Simulation summary

Q: What does HSE06 give for AuBr3K (space group C2/m)?
A: The theoretical smallest direct gap is 1.283 eV.

Experiment gives HfTe5 (Cmcm) a band gap of 0.01 eV (single crystal, 15 K, ARPES).
Task: estimate the N12-SX result for HfTe5 (space group Cm).
Answer: theoretical smallest direct gap 0.851 eV